At the GGA-PBEsol level, Ac4Cu4O4SeS3 (space group I4mm) shows an electron effective mass m* of 0.45 m₀.

According to r²SCAN, Si(C)⁰ in RbLaSiC₄N₈ (space group I-4) (30-atom cell, from the pure elements) has an energy of formation of 0.8 eV.

At the AM05 level, a neutral Cd-on-Ba antisite in Ba2CdTeO6 (space group R-3) (30-atom cell, from the pure elements) (remark: doubtful: it includes the strain energy of another functional's geometry) shows an energy of formation of 4.9 eV.

At the GGA-PBEsol level, Cl(B) in BaIr₂B₂ (space group I4/mmm) (1 in 10) shows a substitution energy E_sub of 0.1 eV.

At the TM level, the (001) face of MgS₂ (space group Pa-3) (12.1 Å film) (remark: doubtful: it includes the strain energy of another functional's geometry) shows a specific surface energy of 0.6 J/m^2.

At the vdW-DF2 level, Ga₂Al₂B₂As₅P (space group C2) (remark: doubtful: it includes the strain energy of another functional's geometry) shows a ΔEf of -0.1 eV per atom.

At the GGA-PBEsol level, LaPd₆Te₂ (space group I4mm) (remark: without LO-TO splitting) shows a highest Γ-point phonon frequency of 215 cm⁻¹.

According to GGA-PBEsol, Sc(Hf) in HfFe₅ (space group F-43m) (1 in 4) has a cell parameter a of 6.693 Å, an average nearest-neighbor distance at the 16-coordinate dopant site of 2.804 Å and an atomic volume change ΔΩ/Ω0 of -0.087 %.

According to r2SCAN+D3(BJ), the (100) face of InGa₂P₃ (space group C2/m) (11.9 Å film) has a calculated smallest valence-to-conduction band gap at the same k-point of 0.888 eV.

According to HISS, a two-dimensional (2D) nanosheet of Sb₆S₂Se₂Te₅ (space group C2/m) (2 layers) has a calculated smallest valence-to-conduction band gap at the same k-point of 1.002 eV.

At the r²SCAN level, BaPt (space group P63/mmc) shows a volume of 30 Å^3/atom. When it is measured, the volume is 30.01 Å³/atom (293 K, diffraction).

At the PET-MAD-S 1.6+D3(BJ) (machine-learned potential) level, the (11-20) face of KClF₆ (space group R-3) (3.7 Å film) shows a specific surface energy of 0.2 J/m^2.

At the r²SCAN level, the (010) face of CaNiAl (space group Pbcm) (15.0 Å film) shows a specific surface energy of 1.5 J/m^2.

At the GGA-PBEsol level, Fe(Bi) in Ba₄ScBi₃O₁₂ (space group Im-3m) (1 in 6) shows a substitution energy E_sub of -0.6 eV.

At the r²SCAN level, Ag(Cu) in NiAs-type SnCu (1 in 16) shows a substitution energy E_sub of 0.4 eV.

At the GGA-PBEsol level, V(Ba)⁰ (site 2 of 3) in Ba₃Mn₂CoO₉ (space group R3m) (30-atom cell, from the pure elements) shows an energy of formation of 7.8 eV.

At the TPSS level, CoRhAs₂P₂ (space group Pc) shows an electron effective mass m* of 0.57 m₀.

According to r²SCAN, the (001) face of bcc Ta (14.8 Å film) has a work function φ of 3.8 eV. As measured, it has a work function of 4.15 eV (single crystal, (001) face).

According to HSEsol, the (010) face of CaYIr₂Ga (space group Imm2) (8.6 Å film) (remark: doubtful) has a density of states N(E) averaged over approximately EF ± 0.2 eV of 0.311 states/eV per atom.

According to HSE06, Ga(In)⁰ (site 1 of 2) in In₂Ga₅Sb₇ (space group P1) (28-atom cell) has a calculated widest DOS gap near the Fermi level EF of 0.473 eV and a calculated energy separation between the highest filled and lowest empty states of 0.473 eV.

According to r2SCAN+rVV10, In(Co) in Co₂AlSi₂ (space group P-3m1) (1 in 12) has a density of states N(E) averaged over approximately EF ± 0.4 eV of 0.228 states/eV per atom.

According to HSE06, the (100) face of In₂Ga₃AsSb₄ (space group Imm2) (4.4 Å film) has a CBM depth below vacuum of 3.7 eV.

According to MS-PBEl, half-Heusler MgPdSb (space group F-43m) has a density of states N(E) averaged over approximately EF ± 0.4 eV of 0.390 states/eV per atom.

According to PET-OMat-S (machine-learned potential), Pᵢ⁰ in Sr₂NiCuP₂ (space group P-6m2) (24-atom cell, from the pure elements) has an energy of formation of 0.8 eV.

According to PET-OMat-S (machine-learned potential), Ba₄Zn₂AgAl (space group Pmm2) (remark: doubtful: the cell and its end members may not have kept one structure) has an enthalpy of mixing ΔH_mix from the Pmm2 end members Ba₄Zn₃Al and Ba₄Ag₃Al of 3.240 meV per atom.

At the MS-PBEl level, Hf₅Ru₄In (space group P4/mmm) shows a calculated bandgap of 0.0 eV.

At the PBEsol+SOC level, a substitutional vanadium impurity at the tungsten site in alpha-WP₂ (25% V) shows a density of states N(E) averaged over approximately EF ± 0.4 eV of 0.382 states/eV per atom.

According to r²SCAN, Li(Ti) in B11 TiAu (space group P4/nmm) (1 in 16) has a cell parameter a of 3.339 Å, a unit-cell parameter c of 6.033 Å, an average nearest-neighbor distance at the 14-coordinate dopant site of 2.978 Å and an atomic volume change ΔΩ/Ω0 of -0.094 %.

At the TM level, Si(Cu) in Cu₂GeS₃ (space group Imm2) (10% Si) shows a density of states N(E) averaged over approximately EF ± 0.4 eV of 0.173 states/eV per atom.

At the B3PW91 level, MgHg₂Se₂S (space group P1) shows a volume of 27 Å^3/atom.

At the PBE0 level, Al₃Ga₂N₃As₂ (space group C2) (remark: doubtful: it includes the strain energy of another functional's geometry) shows an enthalpy of mixing ΔH_mix from the C2 end members Ga₅N₃As₂ and Al₅N₃As₂ of 33.89 meV per atom.

At the rev-vdW-DF2 level, In(Ti) in ZrTiTe₄ (space group P2/m) (1 in 4) shows a substitution energy E_sub of 2.2 eV.